We ran r²SCAN+D4 on Cl2H6O5P2 [P1] and found that its volume is 14.0 Å³ per atom. We ran DFT (r2SCAN) on Ni2RhV [I4/mmm] and found that its volume is 11.8 Å³ per atom. When AlKO5W [P-3m1] is calculated with DFT (r2SCAN), the volume is 14.8 Å³ per atom. When La3P2Pd3Sb [Cmcm] is calculated with DFT (r2SCAN), the volume is 22.7 Å³ per atom. We ran DFT (r2SCAN) on F7GeMnNa [Pnn2] and found that its volume is 12.7 Å³ per atom. When Te5Tl2 [C2/m] is calculated with r²SCAN+rVV10, the volume is 35.0 Å³ per atom. When CsNO3 [P63/mmc] is calculated with DFT (r2SCAN), the volume is 19.1 Å³ per atom. In experiments on CsNO3 (P31), the volume is 18.00 Å³/atom (diffraction). We ran r²SCAN+U on Cs2ZnGeO4 [Pc] (no spin) and found that its volume is 18.1 Å³ per atom. When F2Hg9O8 [P-1] (ISPIN = 1) is calculated with r²SCAN+D4, the volume is 17.2 Å³ per atom. We ran DFT (r2SCAN) on HfLu2MgO6 [R3] and found that its volume is 12.4 Å³ per atom. We ran r²SCAN+U on O6Ti2V [I41/amd] and found that its volume is 11.3 Å³ per atom. We ran DFT (r2SCAN) on Ca2Fe2O8V [P1] and found that its volume is 12.2 Å³ per atom. We ran DFT (r2SCAN) on CaCu3Pt2 [P6/mmm] and found that its volume is 16.0 Å³ per atom. We ran r²SCANh on BaZnO2 [Pnma] and found that its volume is 15.8 Å³ per atom. Measurements on BaZnO2 (P3121) find a volume of 16.84 Å³/atom (diffraction). When B3Ir2 [C2/m] is calculated with DFT (r2SCAN), the volume is 10.1 Å³ per atom. We ran DFT (PBE) on BW2 [Pnma] and found that its volume is 12.6 Å³ per atom. In the lab, BW2 (I4/mcm) shows a volume of 12.26 Å³/atom (diffraction). When CaBe2Ge2-type As2LaNi2 is calculated with DFT (r2SCAN), the volume is 17.0 Å³ per atom. When I2Pb [Fm-3m] is calculated with DFT (PBE), the volume is 42.1 Å³ per atom. When I2Pb (R-3m) is measured, the volume is 41.84 Å³/atom (diffraction). When Cl4CsLa [Cmc21] is calculated with r²SCAN0, the volume is 38.4 Å³ per atom. When Ag2Se3Sn [Cmc21] is calculated with r²SCAN+rVV10, the volume is 27.4 Å³ per atom. When BiFO [P4/nmm] is calculated with DFT (PBE), the volume is 17.9 Å³ per atom. We ran DFT (PBE) on Dy2O2Te [P-3m1] and found that its volume is 19.2 Å³ per atom. Experimentally, Dy2O2Te (I4/mmm) has a volume of 19.09 Å³/atom (diffraction). We ran DFT (r2SCAN) on RhSb [P63/mmc] and found that its volume is 19.2 Å³ per atom. Experimentally, RhSb (Pnma) has a volume of 18.23 Å³/atom (diffraction). When Cs3NiO6 [P-1] is calculated with DFT (r2SCAN), the volume is 22.6 Å³ per atom. We ran DFT (r2SCAN) on Ba2GaNbO6 [Fm-3m] (no spin) and found that its volume is 13.1 Å³ per atom. We ran DFT (r2SCAN) on Mn3Na2S4 [I-42m] and found that its volume is 23.6 Å³ per atom. When Ga4O9Sr3 [P-1] is calculated with DFT (r2SCAN), the volume is 15.1 Å³ per atom. We ran DFT (PBE) on CoNaO4P [Aem2] and found that its volume is 14.2 Å³ per atom. In experiments on CoNaO4P (P21/c), the volume is 13.75 Å³/atom (150 K, diffraction). When B3LuO6 [Ibam] is calculated with DFT (r2SCAN), the volume is 9.5 Å³ per atom. We ran DFT (r2SCAN) on NaHfI5 [C2] and found that its volume is 41.4 Å³ per atom. We ran r²SCAN+rVV10 on KPF6 [P4/nmm] and found that its volume is 14.2 Å³ per atom. As measured, KPF6 (Pa-3) has a volume of 14.32 Å³/atom (diffraction). When Co4Ge7Lu [P-43m] is calculated with DFT (r2SCAN), the volume is 15.4 Å³ per atom.